In experiments on Al1 Ge1 Li1 (F-43m), the volume is 17.81 Å³/atom (293 K, diffraction). PET-OMAD-S (machine-learned potential) predicts that cubic Al1 Ge1 Li1 [F-43m, no. 216] has a cell volume per atom of 18 A^3/atom. TASK predicts that Ba2LaRuO6 [R-3] (remark: not the ground state) has a magnetization M of 0.3 μB/atom. PBEsol gives monoclinic ordered Ta0.25Nb0.75As [C2, no. 5] a bulk elastic modulus of 181 GPa. PBEsol gives tetragonal C1 Hf3 N3 Ti1 [P4/mmm, no. 123] (same cell size and shape as Hf3ZrCN3) a phonon-limited basal-plane resistivity at 300 K of 17.70 uOhm cm, a phonon resistivity ρ_ph parallel to c at T = 300 K of 35.87 uOhm cm, a λ_e-ph of 0.732 and a mean free path l_e of conduction electrons at 300 K of 4.444 nm. r2SCAN gives Li2H4O2BrI [Pmm2] (+1% uniaxial strain along [001]) a maximum first-shell bond length around lithium of 2.053 Å and a mean strain normal to the load axis of -0.308 %. HSE06 predicts that hexagonal Al3 Cu2 Sc1 [P6/mmm, no. 191] has a theoretical energy gap of 0.0 eV. v2-sregTM gives trigonal Hg2 Sn1 Te4 Zn1 [P3m1, no. 156] (remark: doubtful: the gap is so narrow that the bands may be inverted) a hole effective mass (harmonic mean over directions) of 0.220 m0. HSE06 predicts that trigonal ordered Na0.5Li0.5VS2 [P-3m1, no. 164] (remark: without LO-TO splitting) has a highest optical phonon frequency at Γ of 478 cm-1. SG4 predicts that orthorhombic In1 Pd1 Sb1 [Fmmm, no. 69] (same cell size and shape as AgInSb) has a density of states within about 0.2 eV of the Fermi energy of 0.432 states/eV per atom. r2SCAN predicts that trigonal ordered Mg0.25Hg0.5Zn0.25Te [P3m1, no. 156] (same cell size and shape as CdHg2ZnTe4) has a mean nearest-neighbour distance of 2.774 Å and a mean bond length between the Mg site and its 4 nearest neighbours of 2.799 Å. MACE-MPA-0 (machine-learned potential) predicts that orthorhombic Ga1 P1 Sc2 [Cmcm, no. 63] (+1% biaxial strain in (001), no Poisson relaxation) (remark: without LO-TO splitting) has a highest optical phonon frequency at Γ of 341 cm-1. r2SCAN predicts that tetragonal ordered Mg0.5Cd0.25Zn0.25O [I-42m, no. 121] (+2.4% biaxial strain in (001), no Poisson relaxation) has a mean nearest-neighbour distance of 2.035 Å, a shortest Cd–neighbor distance in the first coordination shell of 2.217 Å and a maximum first-shell bond length around cadmium of 2.217 Å. r2SCAN predicts that cubic Ni1 Te1 Zn1 [F-43m, no. 216] has a bulk resistivity at room temperature of 26 uOhm cm. As measured, unstrained ZnGeAs2 (I-42d) has a volume of 22.40 Å³/atom (diffraction). Hartree-Fock predicts that chalcopyrite zinc germanium arsenide (+3.6% biaxial strain parallel to (001)) has a cell volume per atom of 25 A^3/atom. OFR2 gives ZrNb3Ti4Ge4 [Amm2] (remark: doubtful: it includes the strain energy of another functional's geometry) a ΔH_f of -0.6 eV atom⁻¹. rigid-ion Morse (force field) predicts that NiAs-type barium oxide [P6_3/mmc, no. 194] (-1% biaxial strain parallel to (11-20)) has a frequency of the lowest Γ-point optical mode (negative values denote imaginary frequencies) of 86.65 cm-1. CHGNet 0.3.0 (machine-learned potential) predicts that monoclinic ordered FeAl1.5Ga0.5 [C2, no. 5] (-0.5% biaxial strain parallel to (001)) has an E_strain of 0.457 meV per atom and a direction-averaged in-plane stress σ_ip (positive for tension) of -1.155 GPa. HSE06 gives monoclinic ordered Ba0.5Ca0.5InAs0.5P0.5 [C2/m, no. 12] (remark: doubtful) an electron band mass of 0.18 m0. SG4 gives orthorhombic barium disilicide (+1.6% biaxial strain in (010), no Poisson relaxation) an E_strain of 3.162 meV per atom and a direction-averaged in-plane stress σ_ip (positive for tension) of 1.155 GPa. r2SCAN gives Mg3ZnO4 [Pmm2] (+3% biaxial strain in the (001) plane) a directionally averaged lattice thermal conductivity κ_L at 300 K of 19.45 W m-1 K-1 and a mean phonon thermal conductivity κ_ph at 300 K, excluding phonon-isotope scattering of 20.00 W m-1 K-1. GFN1-xTB (tight binding) gives trigonal C6 Si5 W1 [P3m1, no. 156] a bulk elastic modulus of 195 GPa. PBEsol predicts that rhombohedral Ba1 Ge1 Pt1 Sr1 [R3m, no. 160] (remark: without LO-TO splitting) has a highest optical phonon frequency at Γ of 191 cm-1. PBEsol+D3 gives CuAgSn2N2O2 [Pm] a density of states within about 0.2 eV of the Fermi energy of 0.048 states/eV per atom. HSE06 gives trigonal C1 Si3 [P-3m1, no. 164] (uniaxially strained by +3% along [11-20]) a cell volume per atom of 15 A^3/atom.